Simulation summary

With DFT (PBEsol), we obtain for orthorhombic TiMnPdCd (Pmmm, no. 47) ((010) plane strained biaxially by -0.75%) (remark: doubtful) an atomic volume of 15.0 Å^3/atom.
Calculations on orthorhombic LuAl<sub>2</sub>GaN<sub>4</sub> (Cmmm, no. 65) with hybrid DFT (HSE06) yield a calculated minimum direct band gap of 3.615 eV and a m<sub>h</sub>* (harmonic average over directions) of 0.559 m0.
With rVV10, we obtain for trigonal Rh<sub>5</sub>Co (P-3m1, no. 164) ((0001) in-plane biaxial strain of +1%, no out-of-plane cell relaxation) a net magnetic moment μ of 0.35 Bohr magnetons per atom.
With DFT (PBEsol), we obtain for orthorhombic NbIr<sub>2</sub>Co (Ama2, no. 40) a Θ<sub>D</sub> (elastic) of 447.2 K.
With r2SCAN+rVV10, we obtain for trigonal SnCl<sub>2</sub> (P-3m1, no. 164) an E − E(Pnma) of 100.4 meV per atom.
Calculations on cubic Ne (Fm-3m, no. 225) with HSE06+D3 yield a calculated minimum direct band gap of 14.71 eV, a VRH shear modulus G of 2.29 GPa, an aggregate Young's modulus Y (VRH) of 5.95 GPa, a C11 of 6.92 GPa, a C12 of 4.02 GPa and a C44 of 3.10 GPa. As measured, Ne (Fm-3m) has a band gap of 21.58 eV (at an unstated temperature, by optical transmission, on a film).
Calculations on Mn2Ga5 (P4/mbm) (+3.6% biaxial strain in the (110) plane, other dimensions held) with DFT (PBEsol) yield an average DOS within approximately ±0.4 eV of the Fermi level of 0.478 states/eV per atom, a spin polarization ratio near the Fermi energy of -11.16 %, a maximum atom-resolved spin moment of 2.434 μB and a half-trace of the in-plane stress tensor (compression negative) of 8.388 GPa. Measurements on unstrained Mn2Ga5 (P4/mbm) find an ordered moment of 1.777 μB (for Mn, neutron diffraction).
Calculations on rhombohedral MnCr<sub>2</sub>GeS<sub>6</sub> (R3, no. 146) (R3-ordered, unlike-pair fraction 38%) with r2SCAN-L yield an average DOS within approximately ±0.4 eV of the Fermi level of 0.345 states/eV per atom, a spin polarization ratio near the Fermi energy of 41.12 % and a maximum atom-resolved spin moment of 4.128 μB.
Calculations on orthorhombic MoPt<sub>3</sub> (Pmmn, no. 59) with MEAM (force field) yield an atomic volume of 14.9 Å^3/atom.
With DFT (r2SCAN), we obtain for cubic TiP (Fm-3m, no. 225) (at the lattice parameters of ScP) an average DOS within approximately ±0.2 eV of the Fermi level of 0.912 states/eV per atom, a Fermi velocity averaged over the Fermi surface of 4.158 10⁵ m/s, a VRH shear modulus G of 52.21 GPa, an aggregate Young's modulus Y (VRH) of 120.4 GPa, a C11 of 123.4 GPa and a C12 of 25.18 GPa.
With DFT (r2SCAN), we obtain for cubic PuTl<sub>3</sub> (Pm-3m, no. 221) a calculated VBM–CBM gap of 0.00 eV.
Calculations on tetragonal Na<sub>2</sub>HI (P4/mmm, no. 123) with DFT-LDA (remark: doubtful) yield a conduction-band effective mass of 0.32 m0.
With DFT (PBEsol), we obtain for RhCo2Ni8 (C2/m) (-2.4% biaxial strain in the (010) plane, other dimensions held) a net magnetic moment μ of 0.82 Bohr magnetons per atom.
With DFT (PBEsol), we obtain for monoclinic Fe<sub>2</sub>Pd<sub>3</sub>Ni<sub>3</sub> (Pm, no. 6) ((001) plane strained biaxially by +1.5%) a lattice constant a of 4.492 Å, a b-axis length of 2.675 Å, a unit cell dimension c of 8.550 Å, a density of 10.03 g/cm^3, an average nearest-neighbor distance of 2.518 Å and a shortest Fe–neighbor distance in the first coordination shell of 2.451 Å.
With DFT-LDA, we obtain for KNbSe3 (Pm-3m) an atomic volume of 25.1 Å^3/atom.
Calculations on cubic CsKNaYCl<sub>6</sub> (F-43m, no. 216) with TPSS yield a calculated minimum direct band gap of 5.368 eV.
With DFT (r2SCAN), we obtain for monoclinic Sn<sub>4</sub>Ge<sub>7</sub>C<sub>5</sub> (Pm, no. 6) an E<sub>form</sub> of 0.58 eV per atom.
Calculations on trigonal ordered In<sub>0.5</sub>Al<sub>0.5</sub>S<sub>0.25</sub>Te<sub>0.75</sub> (P3m1, no. 156) ((0001) in-plane biaxial strain of +2%, no out-of-plane cell relaxation) with N12 yield a calculated VBM–CBM gap of 0.46 eV.
Calculations on Chevrel-phase Mo<sub>3</sub>Te<sub>4</sub> ((11-20) plane strained biaxially by +1.6%) with r2SCAN0 yield an atomic volume of 26.1 Å^3/atom. Experiment gives unstrained Mo3Te4 (R-3) a volume of 24.94 Å³/atom (293 K, diffraction).
Calculations on tetragonal TaVNi<sub>12</sub>Ga<sub>2</sub> (I4/mmm, no. 139) with MACE-MPA-0 (machine-learned potential) yield a VRH shear modulus G of 95.68 GPa, an aggregate Young's modulus Y (VRH) of 247.0 GPa, a C11 of 348.1 GPa, a C12 of 94.73 GPa, a C13 of 155.0 GPa and a C33 of 267.4 GPa.
Calculations on monoclinic CaTiF<sub>5</sub> (C2/m, no. 12) (at the lattice parameters of CaCrF<sub>5</sub>) with DFT (PBEsol) (remark: doubtful: it relaxed to a cell whose proportions differ from the given one's by over 8%) yield an average DOS within approximately ±0.4 eV of the Fermi level of 0.522 states/eV per atom and a maximum atom-resolved spin moment of 0.582 μB.
With MS2, we obtain for MoC2 (P6/mmm) (on the lattice of MoB2) an average DOS within approximately ±0.2 eV of the Fermi level of 0.727 states/eV per atom and a Fermi velocity averaged over the Fermi surface of 5.767 10⁵ m/s.
Calculations on tetragonal Ba<sub>4</sub>Mg<sub>3</sub>Cu (P4/mmm, no. 123) with hybrid DFT (HSE06) yield a B<sub>0</sub> of 17 GPa.
Calculations on trigonal K<sub>2</sub>NaTa<sub>3</sub>O<sub>9</sub> (P-3m1, no. 164) with TASK yield a calculated minimum direct band gap of 3.450 eV.